PbTe2 (P-3m1); r²SCAN+rVV10; formation energy: -0.11 eV/atom
Hf5NiSb3 (P63/mcm); DFT-PBEsol; formation energy: -0.59 eV/atom
Mg3Ta2O8 (R-3m), start: r²SCAN; GW (G₀W₀@r²SCAN); theoretical band gap: 6.90 eV
C4S2F12 (P21/c), (010) surface plane; r²SCAN+rVV10; surface energy: 0.12 J/m2
HfNi2 (I4/mmm); DFT-r2SCAN; volume: 13.8 Å³/atom [measured: HfNi2 (Fd-3m): volume = 13.72 Å³/atom (diffraction)]
Rb2AgPS4 (P-1); the study of doping limits (r²SCAN, against HSE06's band edges); n-type doping limit below the conduction-band bottom: 1.66 eV; p-type doping limit above the valence-band top: 0.28 eV
La2Ir3Ge5 (Ibam); DFT-r2SCAN; shear modulus: 65 GPa; Young's modulus: 169 GPa
RhZr4N3 (P63/mmc); DFT-r2SCAN; volume: 13.7 Å³/atom
TiGeO4 (F-43m); DFT-r2SCAN; shear modulus: 23 GPa; Young's modulus: 64 GPa
ScSbO4 (Cmmm), face: (3 1 1); r²SCAN+rVV10; share of the equilibrium shape on {311}: 0.0 %
InAlBi2 (I-42d); DFT-PBEsol; magnetic moment: 0.00 μB/atom
V2GeN (P63/mmc); DFT-PBEsol; formation energy: -0.87 eV/atom
MgSn(BO3)2 (R-3); DFT-HSE06; bulk modulus in HSE06: 151 GPa; shear modulus in HSE06: 89 GPa; Young's modulus in HSE06: 223 GPa
TiTaC (P3m1); DFT-r2SCAN; density: 9.93 g/cm³; energy above competing phases: 51 meV/atom; cohesive energy: 7.44 eV/atom; states at Fermi level: 0.65 per eV per atom
VSCl (C2/m); r²SCAN+D4; volume: 20.2 Å³/atom
Ca7TeBr12 (R-3); r²SCAN+rVV10; shear modulus: 9 GPa; Young's modulus: 23 GPa